1. ordered GaP0.6Sb0.4 (space group R3m, #160), +1.6% [11-20] uniaxial strain, lateral dimensions fixed: SevenNet-0 (machine-learned potential) (remark: without LO-TO splitting) highest phonon wavenumber at q = 0 (without LO–TO splitting) 335 cm^-1
2. HgBe3S3Se (space group R3m, #160), uniaxial strain ε = +2% along [11-20]: GGA-PBEsol (remark: without LO-TO splitting) highest phonon wavenumber at q = 0 (without LO–TO splitting) 637 cm^-1
3. ordered Sn0.75Ge0.25O2 (space group C2/m, #12): GGA-PBEsol (remark: without LO-TO splitting) highest phonon wavenumber at q = 0 (without LO–TO splitting) 751 cm^-1
4. Sn2SiC (space group P3m1, #156), uniaxial strain ε = +1% along [0001]: r2SCAN meta-GGA (remark: without LO-TO splitting) highest phonon wavenumber at q = 0 (without LO–TO splitting) 535 cm^-1
5. CsMgAgTe2 (space group Cmme, #67): SevenNet-0 (machine-learned potential) (remark: without LO-TO splitting) highest phonon wavenumber at q = 0 (without LO–TO splitting) 255 cm^-1
6. Mg2YCu2 (space group I4/mmm), on the lattice of Mg2YPd2: GGA-PBEsol (remark: without LO-TO splitting) highest phonon wavenumber at q = 0 (without LO–TO splitting) 332 cm^-1
7. CaCu5-type SrPt5: GGA-PBEsol (remark: without LO-TO splitting) highest phonon wavenumber at q = 0 (without LO–TO splitting) 215 cm^-1
8. Ru2Ir (space group P-6m2, #187): PET-OMat-S (machine-learned potential) (remark: without LO-TO splitting) highest phonon wavenumber at q = 0 (without LO–TO splitting) 258 cm^-1
9. Si2ClF5 (space group I4mm, #107): HSE06 hybrid DFT (remark: without LO-TO splitting) highest phonon wavenumber at q = 0 (without LO–TO splitting) 939 cm^-1
10. w-boron nitride: HSE06 hybrid DFT (remark: without LO-TO splitting) highest phonon wavenumber at q = 0 (without LO–TO splitting) 1156 cm^-1 [measured: BN (hexagonal, AA' stacking, P63/mmc): highest zone-centre phonon = 1367 cm⁻¹ (infrared spectroscopy)]
11. HgInAt4 (space group I-4, #82): r2SCAN meta-GGA (remark: without LO-TO splitting) highest phonon wavenumber at q = 0 (without LO–TO splitting) 110 cm^-1
12. CoNiCuAl2 (space group P3m1, #156), +4.5% [0001]/[1-100] shear strain: HSE06 hybrid DFT (remark: without LO-TO splitting) highest phonon wavenumber at q = 0 (without LO–TO splitting) 397 cm^-1
13. Hg2GeSiAs4 (space group I-4, #82): GGA-PBEsol (remark: without LO-TO splitting) highest phonon wavenumber at q = 0 (without LO–TO splitting) 361 cm^-1
14. BaMg2SeS2 (space group Immm): r2SCAN meta-GGA (remark: without LO-TO splitting) highest phonon wavenumber at q = 0 (without LO–TO splitting) 305 cm^-1
15. Rb2LiInF6 (space group Fm-3m): N12 (remark: without LO-TO splitting) highest phonon wavenumber at q = 0 (without LO–TO splitting) 488 cm^-1
16. LiTiRuSb (space group F-43m, #216): DFT-LDA (remark: without LO-TO splitting) highest phonon wavenumber at q = 0 (without LO–TO splitting) 421 cm^-1